Simulation summary

formula, space group, case, method, remark, result, observed
ZrVN2, P-6m2, -, GGA-PBE, -, formation energy from the elements -1.23 eV/atom, -
La3TiAl2O9, P4/mmm, [110] axis strained uniaxially by +2%, GGA-PBE, -, strain averaged over the two transverse directions -0.534 %, -
anti-CdCl2-type Cs2O, -, -, GGA-PBE, -, direction-averaged hole mass mh (harmonic mean) 2.428 m0, -
TiSi2O6, C2, -, rVV10, doubtful, electron effective mass m* 8.05 m0, -
Ga2NP, P3m1, under biaxial strain of -1.5% in the (0001) plane, MACE-MPA-0 (machine-learned potential), -, mean atomic volume 15.8 Å³/atom, -
MgZn3Se4, Pm-3m, -, SevenNet-l3i5 (machine-learned potential), without LO-TO splitting, highest optical phonon frequency at Γ 213 cm^-1, -
Sr2SnNbO6, P4/mmm, -, GGA-PBE, -, mean atomic volume 13.9 Å³/atom, -
FeCrB7C, Pm, -, MACE-MPA-0 (machine-learned potential), -, mean atomic volume 7.1 Å³/atom, -
bct Sn, I4/mmm, -, WC, -, elastic tensor component C13 47.12 GPa; elastic tensor component C33 72.37 GPa; elastic tensor component C44 13.83 GPa; polycrystalline Poisson's ratio ν (Hill average) 0.380; polycrystalline P-wave velocity 3.150 km/s; transverse acoustic velocity vT in polycrystalline form 1.388 km/s, "Sn (I41/amd): Poisson's ratio = 0.33 (293 K, annealed), longitudinal speed of sound = 3320 m/s (298 K, rolled), transverse speed of sound = 1.67 km/s (polycrystal, 295 K)"
HfZrTi2Si4, Pmmm, at 10 gigapascals, GGA-PBEsol, -, density of states within about 0.2 eV of the Fermi energy 0.519 states/eV per atom, -
γ-CuBr, F-43m, [111] axis strained uniaxially by +2%, GGA-PBEsol, -, cell parameter a 5.598 Å; crystal density 5.432 g/cm3; mean nearest-neighbour distance 2.421 Å; shortest Br–neighbor distance in the first coordination shell 2.421 Å; longest Br bond length in the first coordination shell 2.426 Å, "unstrained CuBr (F-43m): density = 5 g/cm³; unstrained CuBr (γ, cubic, F-43m): a = 5.69 Å"
cubic LaH3, -, +1% axial strain along [110] at fixed cross-section, revPBE, without LO-TO splitting, highest optical phonon frequency at Γ 939 cm^-1, -